| Formula | Symmetry | System | Method | Remark | Result | measured |
|---|---|---|---|---|---|---|
| hexagonal Rb2AgCuTe2 | P-6m2 | - | DFT-HSE06 | - | calculated band gap 1.3 eV | - |
| tetragonal Sc4PSe3 | I4/mmm | - | DFT-r2SCAN | - | formation energy -1.8 eV per atom | - |
| C16H48Ge4Tl2P2 | P-1 | - | r2SCAN+rVV10 | - | formation energy -0.1 eV per atom | - |
| orthorhombic C7BrF4N | Pna2_1 | at 4 GPa | revM11 | - | calculated band gap 9.0 eV | - |
| PbZnSSe | P2/m | - | DFT-r2SCAN | - | density 6.865 g/cm³; mean distance to the nearest neighbour 2.816 Å; lattice constant a 6.965 Å; lattice constant b 4.049 Å; lattice constant c 6.970 Å; β of the conventional cell 109.2 ° | - |
| rhombohedral In4B3As7 | R3m | - | DFT-PBEsol | - | formation energy 0.2 eV per atom | - |
| monoclinic ZrTa3C4 | C2/m | ε_[100] = +0.8%, uniaxial | DFT-PBEsol | - | volume 11 Å³ per atom | - |
| hexagonal Y3FeGa5 | P-62m | - | DFT-HSE06 | - | calculated band gap 0.0 eV | - |
| cubic Ca2ZnSi | Fm-3m | - | DFT-r2SCAN | - | bulk modulus 45 GPa | - |
| tetragonal Ca4Sb2S | I4/mmm | - | r2SCAN+SOC | - | hole mass (harmonic mean over directions) 0.294 m_e | - |
| tetragonal MoRu8 | I4/mmm | - | BEEF-vdW | - | volume 14 Å³ per atom | - |
| hexagonal Au2Pb3 | P6_3/mmc | - | PET-OMat-S (machine-learned potential) | - | formation energy -0.1 eV per atom | - |
| rhombohedral V2CAs2 | R-3m | ε_biax = -1.5% in the (0001) plane | PBEsol+DMFT | - | largest lasting moment of a d shell in the paramagnet 0.153 μB; largest instantaneous moment of a d shell 1.778 μB; mass enhancement of the quasiparticles 1.151 | - |
| BaHg2 | C2/c | on the lattice of BaZn2 | DFT-PBEsol | - | density of states within about 0.4 eV of the Fermi level 0.581 states/eV per atom | - |
| RbSbV2O6 | I-42m | at 9 GPa | DFT-r2SCAN | - | net magnetic moment 0.2 μB per atom | - |
| Al3MoRu2 | P4/mmm | - | r2SCAN+rVV10 | - | formation energy -0.5 eV per atom | - |
| triclinic In2Ga3AlAs6 | P1 | - | PET-OMat-S (machine-learned potential) | - | energy relative to the C222 order -0.110 meV/atom | - |
| hexagonal CaCo3CuB | P6/mmm | ε_biax = -0.75% in the (0001) plane | DFT-r2SCAN | - | density of states within about 0.4 eV of the Fermi level 0.742 states/eV per atom; spin polarisation near the Fermi level -59.27 %; largest spin moment on one atom 1.075 μB | - |
| tetragonal UCu2Si2 | P4/nmm | - | PBEsol+SOC | - | density of states within about 0.2 eV of the Fermi level 1.464 states/eV per atom; largest spin moment on one atom 1.635 μB; largest orbital moment on one atom, in size 2.327 μB | UCu2Si2 (I4/mmm): ordered moment = 2 μB (for U, neutron powder diffraction) |
| orthorhombic nitrogen | Immm | at 3 GPa | r2SCANh | - | calculated smallest direct gap 8.762 eV; median energy of the optical transitions 12.74 eV | N2 (Pa-3): optical gap = 8.5 eV (film, 6 K, VUV absorption) |
| Pb3Sn3SSe5 | P3m1 | - | PET-OMat-S (machine-learned potential) | - | formation energy -0.5 eV per atom | - |
| rhombohedral In3Al2P3As2 | R3m | ε_biax = -2.4% in the (0001) plane | PET-OMat-S+D3(BJ) (machine-learned potential) | - | energy relative to the unstrained cell 12.86 meV/atom; mean in-plane stress, positive in tension -3.591 GPa | - |
| cubic VMnFeMg | P-43m | - | DFT-r2SCAN | doubtful | formation energy 0.0 eV per atom | - |
| hexagonal GeSb4Te7 | P-3m1 | +1.5% shear strain between [0001] and [1-100] | r2SCAN+rVV10 | - | mean distance to the nearest neighbour 3.003 Å; shortest distance from Te to its first shell of neighbours 2.975 Å; longest distance from Te to its first shell of neighbours 3.180 Å | - |
| rhombohedral Mo6Al7 | R-3m | ε_[0001] = +2%, uniaxial | AM05 | - | density of states within about 0.4 eV of the Fermi level 0.591 states/eV per atom | - |
| L10 CoPt | P4/mmm | -2.25% biaxial strain in the (001) plane | PET-OMat-S (machine-learned potential) | - | volume 13 Å³ per atom | unstrained CoPt (P4/mmm): volume = 13.34 Å³/atom (diffraction) |
| 6H-zinc sulfide | P6_3mc | - | HSE06@PBE | - | calculated smallest direct gap 3.433 eV | band gap = 3.84 eV (6H) |
| LaCaPO | R-3m | - | MACE-MPA-0 (machine-learned potential) | - | elastic constant C44 49.89 GPa; Poisson's ratio (Hill average) 0.297; longitudinal speed of sound in a polycrystal 5.110 km/s; transverse speed of sound in a polycrystal 2.748 km/s; elastic Debye temperature 323.1 K | - |
| Y2Mo2O7 pyrochlore | - | ε_biax = -1% in the (001) plane | PBEsol+DMFT | - | largest lasting moment of a d shell in the paramagnet 1.657 μB; largest instantaneous moment of a d shell 2.139 μB; mass enhancement of the quasiparticles 4.086 | - |
| chalcopyrite cadmium germanium arsenide | - | ε_biax = +1.5% in the (110) plane | DFT-PBEsol | - | lattice constant a 5.954 Å; lattice constant c 11.50 Å; density 5.458 g/cm³; mean distance to the nearest neighbour 2.502 Å; shortest distance from As to its first shell of neighbours 2.461 Å; longest distance from As to its first shell of neighbours 2.645 Å | unstrained CdGeAs2 (chalcopyrite, I-42d): a = 5.942 Å (X-ray diffraction), density = 5.6 g/cm³ (pycnometric) |
| Be2Zn3S5 | R3m | - | DFT-PBEsol | - | volume 17 Å³ per atom | - |
| zinc-blende GaSb | F-43m | - | DFT-r2SCAN | - | lattice constant a 6.133 Å; density 5.514 g/cm³; mean distance to the nearest neighbour 2.656 Å; shortest distance from Ga to its first shell of neighbours 2.656 Å; longest distance from Ga to its first shell of neighbours 2.656 Å | a = 6.096 Å (300 K), density = 5.619 g/cm³ (single crystal, 293 K) |